{"compound": "MoSSe", "space_group": "P-6m2", "method": "DFT-PBE", "calculated bandgap energy [eV]": 0.66, "measured": "MoSSe (P3m1): optical gap 1.68 eV (film, 1 layer, photoluminescence)"}